DFT results

[GGA-PBEsol] Ir2ZnGa (P4/mmm) (remark: without LO-TO splitting): top optical phonon = 253 cm⁻¹
[GGA-PBEsol] Cu2Si (Immm, No. 71) (remark: without LO-TO splitting): top optical phonon = 295 cm⁻¹
[r²SCAN] Ga6P3As2Sb (P3m1, No. 156) (remark: without LO-TO splitting): top optical phonon = 372 cm⁻¹
[r²SCAN] Ta5Zr (Cmmm), on the lattice of Ta5Nb (remark: without LO-TO splitting): top optical phonon = 190 cm⁻¹
[GGA-PBEsol] ordered Ge0.75Si0.25O2 (P2/m, No. 10) (remark: without LO-TO splitting): top optical phonon = 862 cm⁻¹
[GGA-PBEsol] ordered In0.5Al1.5NAs (P3m1, No. 156), at 20 gigapascals (remark: without LO-TO splitting): top optical phonon = 779 cm⁻¹
[GGA-PBEsol] V6ZnSb (Pm-3, No. 200) (remark: without LO-TO splitting): top optical phonon = 273 cm⁻¹
[GGA-PBEsol] Sc2CS (R3m, No. 160), +2% (0001) biaxial strain (remark: without LO-TO splitting): top optical phonon = 517 cm⁻¹
[r²SCAN] CaZrPbO5 (P-1, No. 2), uniaxial [100] strain of +2.4%, laterally clamped (remark: without LO-TO splitting): top optical phonon = 683 cm⁻¹
[GGA-PBEsol] InTaO4 (I4_1/a, No. 88), at the lattice parameters of BiTaO4 (remark: without LO-TO splitting): top optical phonon = 725 cm⁻¹ [experiment: unstrained InTaO4 (P2/c): highest zone-centre phonon 829 cm⁻¹ (powder, Raman scattering)]
[GGA-PBEsol] Hf4Nb4MgIn (Cmmm, No. 65) (remark: without LO-TO splitting): top optical phonon = 254 cm⁻¹
[GGA-PBEsol] SrMn2Bi2 (P-3m1) (remark: not the ground state; without LO-TO splitting): top optical phonon = 179 cm⁻¹
[MACE-MPA-0 (machine-learned potential)] Ti5Pd (Cmmm, No. 65) (remark: without LO-TO splitting): top optical phonon = 212 cm⁻¹
[r²SCAN] Mn3FeAl4 (P4/mmm, No. 123) (remark: doubtful: it relaxed to a cell whose proportions differ from the given one's by over 8%; without LO-TO splitting): top optical phonon = 345 cm⁻¹
[GGA-PBEsol] AgNi7 (P4/mmm, No. 123) (remark: without LO-TO splitting): top optical phonon = 293 cm⁻¹
[rVV10] Nb3SeTe8 (C2/m), +3.38% shear strain between [100] and [010] (remark: without LO-TO splitting): top optical phonon = 223 cm⁻¹